First-principles data

alpha-LiNbWO6
functional: hybrid DFT (HSE06)
energy at which optical absorption first reaches 10 per micrometre: 4.695 eV
reflectance at 589 nm: 14.33 %
refractive index at 589 nm: 2.218
k at 589 nm: 0.000
refractive index at 193 nm: 2.315
k at 193 nm: 1.320

AgCuZnSiSe4 [I-4]
functional: DFT (r2SCAN)
energy at which optical absorption first reaches 10 per micrometre: 2.110 eV
reflectance at 589 nm: 26.73 %
refractive index at 589 nm: 3.062
k at 589 nm: 0.465
refractive index at 193 nm: 2.289
k at 193 nm: 1.749

YAlO2S [P4mm], under biaxial strain of -2.4% in the (001) plane
functional: DFT (r2SCAN)
energy at which optical absorption first reaches 10 per micrometre: 4.801 eV
reflectance at 589 nm: 13.69 %
refractive index at 589 nm: 2.175
k at 589 nm: 0.000
refractive index at 193 nm: 2.872
k at 193 nm: 1.094

cubic SrTiO3 [Pm-3m]
functional: SOGGA11-X
energy at which optical absorption first reaches 10 per micrometre: 6.066 eV
reflectance at 589 nm: 11.97 %
refractive index at 589 nm: 2.058
k at 589 nm: 0.000
refractive index at 193 nm: 2.845
k at 193 nm: 0.455
experiment: refractive index = 2.409 (cubic, at 589 nm, synthetic)

InGaS2Se [Cmc21]
functional: rev-vdW-DF2
energy at which optical absorption first reaches 10 per micrometre: 2.447 eV
reflectance at 589 nm: 28.78 %
refractive index at 589 nm: 3.288
k at 589 nm: 0.280
refractive index at 193 nm: 2.076
k at 193 nm: 2.271

NaSeO4 [P-1]
functional: DFT (r2SCAN)
energy at which optical absorption first reaches 10 per micrometre: 4.967 eV
reflectance at 589 nm: 7.510 %
refractive index at 589 nm: 1.755
k at 589 nm: 0.000
refractive index at 193 nm: 1.836
k at 193 nm: 0.611

Rb2KCu3Bi2 [R-3m]
functional: DFT (LDA)
energy at which optical absorption first reaches 10 per micrometre: 1.579 eV
reflectance at 589 nm: 44.23 %
refractive index at 589 nm: 4.007
k at 589 nm: 1.915
refractive index at 193 nm: 0.719
k at 193 nm: 1.305

Na3Ag3As2 [R-3m], with the lattice vectors of Na3Ag3Sb2
functional: DFT-PBEsol
energy at which optical absorption first reaches 10 per micrometre: 1.254 eV
reflectance at 589 nm: 47.03 %
refractive index at 589 nm: 4.188
k at 589 nm: 2.170
refractive index at 193 nm: 0.811
k at 193 nm: 1.512

LuBiSi2O7 [C2]
functional: B3PW91
energy at which optical absorption first reaches 10 per micrometre: 6.123 eV
reflectance at 589 nm: 8.895 %
refractive index at 589 nm: 1.850
k at 589 nm: 0.000
refractive index at 193 nm: 2.393
k at 193 nm: 0.394

CdGa2Te4 (cadmium gallium telluride) [P-42m]
functional: hybrid DFT (HSE06)
energy at which optical absorption first reaches 10 per micrometre: 2.394 eV
reflectance at 589 nm: 29.50 %
refractive index at 589 nm: 3.346
k at 589 nm: 0.307
refractive index at 193 nm: 1.779
k at 193 nm: 2.397
experiment: CdGa2Te4 (I-4): refractive index = 3 (spectroscopic ellipsometry)

CaHF (calcium fluoride hydride) [P4222]
functional: DFT (r2SCAN)
energy at which optical absorption first reaches 10 per micrometre: 4.257 eV
reflectance at 589 nm: 7.029 %
refractive index at 589 nm: 1.722
k at 589 nm: 0.000
refractive index at 193 nm: 2.084
k at 193 nm: 0.650

Cu2AlGaSe4 [I-4]
functional: r2SCAN0
energy at which optical absorption first reaches 10 per micrometre: 3.634 eV
reflectance at 589 nm: 20.48 %
refractive index at 589 nm: 2.653
k at 589 nm: 0.000
refractive index at 193 nm: 2.559
k at 193 nm: 1.260

AuCl3 (gold trichloride) [P21/c], under biaxial strain of +1.5% in the (001) plane
functional: rMS-RPBEl
energy at which optical absorption first reaches 10 per micrometre: 1.993 eV
reflectance at 589 nm: 26.30 %
refractive index at 589 nm: 2.891
k at 589 nm: 0.742
refractive index at 193 nm: 1.627
k at 193 nm: 0.466

BiSeBr [P3m1]
functional: HSE06+D3
energy at which optical absorption first reaches 10 per micrometre: 2.984 eV
reflectance at 589 nm: 26.52 %
refractive index at 589 nm: 3.123
k at 589 nm: 0.055
refractive index at 193 nm: 1.041
k at 193 nm: 2.463

MgZnC [P42/mmc]
functional: r2SCAN0
energy at which optical absorption first reaches 10 per micrometre: 2.688 eV
reflectance at 589 nm: 30.14 %
refractive index at 589 nm: 3.425
k at 589 nm: 0.172
refractive index at 193 nm: 2.590
k at 193 nm: 2.007

Ta2O5 (tantalum(V) oxide) [C2/m], at p = 6 GPa
functional: DFT-PBEsol
energy at which optical absorption first reaches 10 per micrometre: 3.217 eV
reflectance at 589 nm: 19.67 %
refractive index at 589 nm: 2.594
k at 589 nm: 0.019
refractive index at 193 nm: 1.946
k at 193 nm: 1.215
experiment: Ta2O5 (phase not stated) at ambient pressure: refractive index = 2.24 (single crystal, at 514.5 nm)

LaAlSe2 [Cm], at 3 GPa
functional: GW (G₀W₀@r2SCAN)
energy at which optical absorption first reaches 10 per micrometre: 2.188 eV
reflectance at 589 nm: 35.35 %
refractive index at 589 nm: 3.900
k at 589 nm: 0.346
refractive index at 193 nm: 2.495
k at 193 nm: 2.110

Ag2MnSeO6 [R3]
functional: hybrid DFT (HSE06)
energy at which optical absorption first reaches 10 per micrometre: 3.102 eV
reflectance at 589 nm: 19.14 %
refractive index at 589 nm: 2.556
k at 589 nm: 0.007
refractive index at 193 nm: 1.786
k at 193 nm: 1.086

4H-zinc(II) sulfide, under biaxial strain of +1% in the (11-20) plane
functional: mBJ
energy at which optical absorption first reaches 10 per micrometre: 4.914 eV
reflectance at 589 nm: 14.05 %
refractive index at 589 nm: 2.199
k at 589 nm: 0.000
refractive index at 193 nm: 2.916
k at 193 nm: 1.139
experiment: unstrained ZnS (zincblende, F-43m): refractive index = 2.37 (average index)

LiCa2AgCl6 [R3], at p = 2 GPa
functional: DFT (LDA)
energy at which optical absorption first reaches 10 per micrometre: 4.787 eV
reflectance at 589 nm: 11.12 %
refractive index at 589 nm: 2.001
k at 589 nm: 0.000
refractive index at 193 nm: 2.594
k at 193 nm: 0.800

CaGeC2O6 [R-3], with the lattice vectors of CaSnC2O6
functional: PBE0-1/3
energy at which optical absorption first reaches 10 per micrometre: 6.599 eV
reflectance at 589 nm: 7.146 %
refractive index at 589 nm: 1.730
k at 589 nm: 0.000
refractive index at 193 nm: 2.316
k at 193 nm: 0.005

CI4 (tetraiodomethane) [I-42m]
functional: GW (G₀W₀@HSE06)
energy at which optical absorption first reaches 10 per micrometre: 4.239 eV
reflectance at 589 nm: 12.06 %
refractive index at 589 nm: 2.064
k at 589 nm: 0.000
refractive index at 193 nm: 2.416
k at 193 nm: 0.750

Cs4Ge2Cl4IBr3 [Amm2]
functional: MGGAC
remark: doubtful: the k-mesh, or the interpolation on it, may be too coarse
energy at which optical absorption first reaches 10 per micrometre: 2.385 eV
reflectance at 589 nm: 14.68 %
refractive index at 589 nm: 2.242
k at 589 nm: 0.018

Ga2AlB2N5 [R3m]
functional: hybrid DFT (HSE06)
energy at which optical absorption first reaches 10 per micrometre: 5.771 eV
reflectance at 589 nm: 13.53 %
refractive index at 589 nm: 2.164
k at 589 nm: 0.000
refractive index at 193 nm: 2.676
k at 193 nm: 0.320